DFT results

* Sn₂Si₃Ge₅ (R3m): PBEsol length of lattice vector a 4.084 angstrom, lattice parameter c 50.11 angstrom, ρ 4.713 g cm⁻³, average distance from each atom to its closest neighbor 2.447 angstrom, min. Ge–1NN distance 2.393 angstrom, d_max from Ge to its first coordination shell 2.640 angstrom
* cubic SRO (Pm3̄m): PBE (remark: not the ground state) length of lattice vector a 3.968 angstrom, ρ 6.292 g cm⁻³, average distance from each atom to its closest neighbor 2.148 angstrom [expt.: SrRuO3 (orthorhombic, Pnma): density 6.484 g/cm³]
* rubidium lithium tantalum oxide RbLiTa₂O₆ (R32), pressure: 20 GPa: PBEsol length of lattice vector a 5.314 angstrom, lattice parameter c 13.50 angstrom, ρ 8.304 g cm⁻³, average distance from each atom to its closest neighbor 2.014 angstrom, min. Rb–1NN distance 2.511 angstrom, d_max from Rb to its first coordination shell 2.803 angstrom
* cubic strontium zirconate, pressure: 1.5 GPa: PBEsol length of lattice vector a 4.121 angstrom, ρ 5.381 g cm⁻³, average distance from each atom to its closest neighbor 2.231 angstrom, min. Sr–1NN distance 2.914 angstrom, d_max from Sr to its first coordination shell 2.914 angstrom, ΔV/V_0 -0.887 % [expt.: SrZrO3 (cubic perovskite, Pm-3m) at ambient pressure: a = 4.154 Å; SrZrO3 (cubic, Pm-3m) at ambient pressure: density 5.48 g/cm³ (theoretical (X-ray) density)]
* lanthanum nickel oxide LaNiO₃ (Pm3̄m), pressure: 2 GPa: PBE length of lattice vector a 3.821 angstrom, ρ 7.308 g cm⁻³, average distance from each atom to its closest neighbor 2.069 angstrom [expt.: LaNiO3 (rhombohedral, R-3c) at ambient pressure: density 7.219 g/cm³]
* hafnium titanium selenide HfTi₄Se₁₀ (P3̄m1), biaxially strained by +2.4% in the (0001) plane: PBE+D3(BJ) length of lattice vector a 3.619 angstrom, lattice parameter c 29.07 angstrom, ρ 5.842 g cm⁻³, average distance from each atom to its closest neighbor 2.586 angstrom, min. Ti–1NN distance 2.569 angstrom, d_max from Ti to its first coordination shell 2.572 angstrom
* La2Zn17 (R-3m), +2.25% uniaxial strain along [1-100]: PBE length of lattice vector a 9.273 angstrom, lattice parameter c 13.29 angstrom, ρ 7.096 g cm⁻³, average distance from each atom to its closest neighbor 2.669 angstrom, min. La–1NN distance 3.171 angstrom, d_max from La to its first coordination shell 3.523 angstrom [expt.: unstrained La2Zn17 (R-3m): a = 9.132, c = 13.334 Å (diffraction)]
* Zr4CAs4 (I4/mmm), +3% biaxial strain in the (001) plane: PBEsol length of lattice vector a 4.778 angstrom, lattice parameter c 20.74 angstrom, ρ 4.745 g cm⁻³, average distance from each atom to its closest neighbor 2.528 angstrom, min. Zr–1NN distance 2.389 angstrom, d_max from Zr to its first coordination shell 2.608 angstrom
* rutile-type silica: PBE length of lattice vector a 4.234 angstrom, lattice parameter c 2.693 angstrom, ρ 4.133 g cm⁻³, average distance from each atom to its closest neighbor 1.775 angstrom, min. Si–1NN distance 1.775 angstrom, d_max from Si to its first coordination shell 1.837 angstrom [expt.: a = 4.18 Å (stishovite, 296 K, X-ray diffraction), density 4.2915 g/cm³ (rutile, 300 K)]
* Sc2S2Se (P-3m1): PBE+D3(BJ) length of lattice vector a 4.003 angstrom, lattice parameter c 9.721 angstrom, ρ 2.869 g cm⁻³, average distance from each atom to its closest neighbor 2.450 angstrom
* In2AlTe2S2 (P3m1), at 1.5 GPa: PBE+D3(BJ) length of lattice vector a 4.177 angstrom, lattice parameter c 12.27 angstrom, ρ 5.159 g cm⁻³, average distance from each atom to its closest neighbor 2.606 angstrom, min. Te–1NN distance 2.713 angstrom, d_max from Te to its first coordination shell 2.980 angstrom
* magnesium cadmium zinc oxide MgCd₂ZnO₄ (Amm2): PBEsol length of lattice vector a 3.374 angstrom, lattice constant b 6.730 angstrom, lattice parameter c 9.802 angstrom, ρ 5.649 g cm⁻³, average distance from each atom to its closest neighbor 2.034 angstrom
* intermetallic HfTa₃ (Cmmm), under uniaxial strain of +3% in the [001] direction: PBEsol length of lattice vector a 3.250 angstrom, lattice constant b 4.711 angstrom, lattice parameter c 9.749 angstrom, ρ 16.05 g cm⁻³, average distance from each atom to its closest neighbor 2.844 angstrom, min. Ta–1NN distance 2.838 angstrom
* Cd₄S₃Se (P3m1): PBE length of lattice vector a 4.241 angstrom, lattice parameter c 13.83 angstrom, ρ 4.816 g cm⁻³, average distance from each atom to its closest neighbor 2.581 angstrom, min. S–1NN distance 2.567 angstrom, d_max from S to its first coordination shell 2.580 angstrom
* iron palladium (R3̄m): PBE length of lattice vector a 2.729 angstrom, lattice parameter c 13.06 angstrom, ρ 9.603 g cm⁻³, average distance from each atom to its closest neighbor 2.686 angstrom, min. Fe–1NN distance 2.686 angstrom, d_max from Fe to its first coordination shell 2.729 angstrom
* scandium aluminum oxide Sc₃AlO₆ (Cm): PBE length of lattice vector a 11.43 angstrom, lattice constant b 3.108 angstrom, lattice parameter c 6.761 angstrom, ρ 3.704 g cm⁻³, average distance from each atom to its closest neighbor 1.979 angstrom, conventional unit cell angle β 105.8 degrees
* glaserite-type K₃NaCr₂O₈, under uniaxial strain of -2% in the [0001] direction: PBE length of lattice vector a 5.974 angstrom, lattice parameter c 7.472 angstrom, ρ 2.677 g cm⁻³, average distance from each atom to its closest neighbor 1.930 angstrom, min. Na–1NN distance 2.392 angstrom, d_max from Na to its first coordination shell 2.392 angstrom [expt.: unstrained K3NaCr2O8 (hexagonal, P-3m1): density 2.767 g/cm³; unstrained K3NaCr2O8 (P-3m1): a = 5.858, c = 7.523 Å (diffraction)]
* gallium aluminum nitride GaAl₃N₄ (Pm): PBEsol length of lattice vector a 5.043 angstrom, lattice constant b 3.130 angstrom, lattice parameter c 5.417 angstrom, ρ 4.014 g cm⁻³, average distance from each atom to its closest neighbor 1.897 angstrom
* SnGeSeTe (R3m): PBE length of lattice vector a 4.249 angstrom, lattice parameter c 21.74 angstrom, ρ 5.831 g cm⁻³, average distance from each atom to its closest neighbor 2.870 angstrom, min. Te–1NN distance 2.873 angstrom, d_max from Te to its first coordination shell 2.873 angstrom
* InSbSeTe₂ (R3m): PBE+D3(BJ) length of lattice vector a 4.186 angstrom, lattice parameter c 28.75 angstrom, ρ 6.517 g cm⁻³, average distance from each atom to its closest neighbor 2.930 angstrom, min. In–1NN distance 2.880 angstrom, d_max from In to its first coordination shell 2.946 angstrom
* intermetallic MnFePd₆ (P4/mmm), biaxially strained by -0.75% in the (001) plane: PBEsol length of lattice vector a 5.385 angstrom, lattice parameter c 3.874 angstrom, ρ 11.07 g cm⁻³, average distance from each atom to its closest neighbor 2.682 angstrom, min. Mn–1NN distance 2.693 angstrom, d_max from Mn to its first coordination shell 2.727 angstrom
* Ca3Mn2TiO8 (P1): PBE+U length of lattice vector a 5.407 angstrom, lattice constant b 5.427 angstrom, lattice parameter c 11.82 angstrom
* TaNbAsP (Imm2), biaxially strained by -0.8% in the (100) plane: PBEsol length of lattice vector a 3.368 angstrom, lattice constant b 3.378 angstrom, lattice parameter c 11.35 angstrom, ρ 9.769 g cm⁻³, average distance from each atom to its closest neighbor 2.533 angstrom, min. Nb–1NN distance 2.506 angstrom
* Y₂Ti₂O₅Se₂ (I4/mmm), pressure: 4 GPa: r2SCAN length of lattice vector a 3.784 angstrom, lattice parameter c 23.39 angstrom, ρ 5.071 g cm⁻³, average distance from each atom to its closest neighbor 2.157 angstrom, average Se-site bond length (14 nearest neighbors) 3.143 angstrom
* niobium titanium molybdenum nitride NbTi₂Mo₃N₆ (P3m1), pressure: 7.5 GPa: PBE length of lattice vector a 2.975 angstrom, lattice parameter c 15.37 angstrom, ρ 7.897 g cm⁻³, average distance from each atom to its closest neighbor 2.121 angstrom, min. Ti–1NN distance 2.061 angstrom, d_max from Ti to its first coordination shell 2.105 angstrom
* SnGeBi₂Te₅ (R3m): rev-vdW-DF2 length of lattice vector a 4.351 angstrom, lattice parameter c 54.49 angstrom, ρ 6.956 g cm⁻³, average distance from each atom to its closest neighbor 3.031 angstrom
* TaN (P-62m), +3% biaxial strain in the (0001) plane: PBEsol length of lattice vector a 5.332 angstrom, lattice parameter c 2.857 angstrom, ρ 13.81 g cm⁻³, average distance from each atom to its closest neighbor 2.112 angstrom, min. N–1NN distance 2.078 angstrom, d_max from N to its first coordination shell 2.181 angstrom [expt.: unstrained TaN (hexagonal, P-62m): density 14.1 g/cm³ (directly measured, not X-ray density); unstrained TaN (ε, hexagonal, P-62m): a = 5.191, c = 2.906 Å]
* Zr3Al3C5 (P63/mmc): PBE length of lattice vector a 3.356 angstrom, lattice parameter c 27.69 angstrom, ρ 5.098 g cm⁻³, average distance from each atom to its closest neighbor 2.150 angstrom [expt.: a = 3.347, c = 27.642 Å (powder, X-ray diffraction), density 5.02 g/cm³ (ceramic)]
* Cu6InBi (Pmm2): PBE length of lattice vector a 4.263 angstrom, lattice constant b 5.678 angstrom, lattice parameter c 5.140 angstrom, ρ 9.410 g cm⁻³, average distance from each atom to its closest neighbor 2.616 angstrom, min. Cu–1NN distance 2.507 angstrom
* intermetallic CoAl₂ (P3̄m1): PBEsol length of lattice vector a 2.753 angstrom, lattice parameter c 6.066 angstrom, ρ 4.708 g cm⁻³, average distance from each atom to its closest neighbor 2.428 angstrom
* Cs2AuScCl6 (Pmn21), at 4 GPa: PBE length of lattice vector a 3.910 angstrom, lattice constant b 9.004 angstrom, lattice parameter c 15.19 angstrom, ρ 4.474 g cm⁻³, average distance from each atom to its closest neighbor 2.611 angstrom, average Sc-site bond length (6 nearest neighbors) 2.513 angstrom
* nevskite (BiSe) (P-3m1), +0.5% biaxial strain in the (0001) plane: r2SCAN+D3(BJ) length of lattice vector a 4.235 angstrom, lattice parameter c 23.22 angstrom, ρ 7.952 g cm⁻³, average distance from each atom to its closest neighbor 2.928 angstrom, min. Se–1NN distance 2.863 angstrom, d_max from Se to its first coordination shell 3.100 angstrom [expt.: unstrained BiSe (P-3m1): a = 5.99 Å (298 K); unstrained BiSe (nevskite, P-3m1): density 8.31 g/cm³ (from X-ray cell)]